MgCd3 (P63/mmc): calculated and measured properties

Band gap: calculated: LDA 0.00 eV | measured: 0 eV (DO_19, a metal, no gap)
Volume: calculated: LDA 19.51 Å³/atom | measured: 21.22 Å³/atom (diffraction)
Shear modulus: calculated: LDA 17 GPa | measured: 11 GPa (Voigt average from measured stiffnesses)
Formation energy: calculated: LDA -0.089 eV/atom | measured: -20.8 kJ/mol for Cd3Mg, or -0.0538 eV/atom (formation enthalpy, 298 K)
Bulk modulus: calculated: LDA 65 GPa | measured: 40.1 GPa (Voigt average from measured stiffnesses)